Computed values

| crystal | space group | case | method | remark | result | experiment |
|---|---|---|---|---|---|---|
| orthorhombic GeSe2 | Pmc2_1 | - | r²SCAN+rVV10 | - | volume 26.5 Å^3/atom | - |
| MgSb4Te4 | R3m | - | r²SCAN+rVV10 | - | E_form -0.23 eV/atom | - |
| RuO4 | C2/c | no spin | r2SCAN | - | calculated bandgap energy 2.74 eV | - |
| ScOBr | R-3m | - | r²SCAN+rVV10 | - | bulk modulus B 47 GPa | - |
| rhombohedral NaBaTi5OsO14 | R3m | - | r²SCAN+U | - | E_form -2.86 eV/atom | - |
| PbZn2O4 | Imma | - | HSE06 | - | calculated bandgap energy 1.68 eV | - |
| rhombohedral CrTi2V2S6 | R-3 | - | r2SCAN | - | E_form -1.36 eV/atom | - |
| tetragonal Ni2Pd2Cu | I4/mmm | - | r2SCAN | - | modulus of rigidity (G) 63 GPa; modulus of elasticity 170 GPa | - |
| trigonal ThScAu2InSn | P3m1 | - | r2SCAN | - | volumetric mass density 10.68 g/cm³; signed distance to the hull of all other phases (positive above) 76 meV/atom; E_coh 4.46 eV/atom; total DOS at the Fermi energy 0.21 per eV per atom | - |
| NiAl2Cl8 | C2/c | - | the RPA on the spins' coupling (on r²SCAN+U's orbitals) | too small to rank the orders | E_AFM − EFM (RPA) 0.0 meV per magnetic atom | - |
| cubic BeF2 | Ia-3d | - | r²SCAN0 | - | volume 11.5 Å^3/atom | BeF2 (P6222): volume 12.43 Å³/atom (diffraction) |
| triclinic GaP3N6 | P1 | - | r²SCAN+rVV10 | - | E_form -0.56 eV/atom | - |
| hexagonal ThMgFe8B2 | P6/mmm | - | r2SCAN | - | magnetization M 1.50 μB per atom | - |
| orthorhombic Li2CdSnTe4 | Pmn2_1 | - | r²SCAN+rVV10 | - | calculated bandgap energy 1.30 eV | - |
| orthorhombic Al2SiO5 | Imm2 | - | r²SCAN, harmonic | - | r2SCAN-calculated lowest optical vibrational frequency at Γ (minus sign for imaginary modes) 190 1/cm; r2SCAN frequency of the highest-lying Γ phonon before the LO-TO correction 1035 1/cm; lowest wavenumber of the cell-doubling phonons calculated with r2SCAN (negative if imaginary) 24 1/cm; wavenumber of the largest imaginary mode at the r²SCAN level (written as negative, 0 if absent) 0 1/cm; upper limit of the r2SCAN phonon spectrum 1097 1/cm; average phonon frequency ⟨ω⟩ calculated with r2SCAN 527 1/cm | - |
| hexagonal TaFe2As3 | P6_3/mmc | - | r²SCAN+rVV10 | - | E_form -0.23 eV/atom | - |
| CrB-type ScGa | - | - | r2SCAN | - | E_form -0.68 eV/atom | - |
| InMoO3 | Pc | - | r2SCAN | - | E_form -1.85 eV/atom | - |
| karrooite (MgTi2O5) | Cmcm | no spin | r²SCAN+U | - | volume 11.4 Å^3/atom | MgTi2O5 (Cmcm): volume 11.37 Å³/atom (diffraction) |
| monoclinic ScMn3P3 | P2_1/m | - | r²SCAN+rVV10 | - | volumetric mass density 4.49 g/cm³; signed distance to the hull of all other phases (positive above) 111 meV/atom; E_coh 4.40 eV/atom; total DOS at the Fermi energy 0.18 per eV per atom | - |
| Ti2CN4 | Pnma | - | r²SCAN+rVV10 | - | volume 9.4 Å^3/atom | - |
| B20 NiSi | - | (210) face, spin polarisation off | r2SCAN | - | vacuum work function 4.83 eV | NiSi (Pnma): work function 4.82 eV |
| tetragonal Mn2SiO4 | I-42d | (111) face | r2SCAN | - | surface formation energy 1.23 J m-2 | - |
| MgZrSnO4 | P21/c | - | r²SCAN+rVV10 | - | volume 13.4 Å^3/atom | - |
| monoclinic Sr3Ca2O5 | C2/m | - | r2SCAN | - | volume 15.8 Å^3/atom | - |
| monoclinic RbCaScS3 | P2_1/m | - | r²SCAN+rVV10 | - | volumetric mass density 3.08 g/cm³; signed distance to the hull of all other phases (positive above) 36 meV/atom; E_coh 4.88 eV/atom | - |
| tetragonal Sr3CaAl2Ru2O12 | P4_2/nnm | - | r2SCAN | - | energy gain of the lowest magnetic state found (collinear or noncollinear) over the trial's own order 15.7 meV per magnetic atom; energy gain of noncollinear order at fixed geometry 0.0 meV per magnetic atom; noncollinear stabilization energy relative to the most stable collinear configuration 0.0 meV per magnetic atom; E(lowest coplanar or collinear) − E(noncoplanar) 0.0 meV per magnetic atom; EFM − E_min (minimum over collinear and non-collinear orders) 93 meV per magnetic atom; magnetisation μ₀M with spins free to rotate 0.00 T | - |
| rhombohedral LiSr3OsO6 | R-3c | - | HSE06 | - | calculated direct band gap 2.76 eV | - |
| Cu2ReCl6 | P-3 | - | r²SCAN+rVV10 | - | volume 21.4 Å^3/atom | - |
| tetragonal ScAg3GaBi3 | P4mm | - | r²SCAN+rVV10 | - | volume 24.4 Å^3/atom | - |
| orthorhombic CaSc3O5 | Cmcm | - | r2SCAN | - | volumetric mass density 4.00 g/cm³; signed distance to the hull of all other phases (positive above) 18 meV/atom; E_coh 6.72 eV/atom; total DOS at the Fermi energy 0.22 per eV per atom | - |
| orthorhombic Co2Rh | Pnma | (111) face | PBEsol | - | vacuum work function 4.82 eV | - |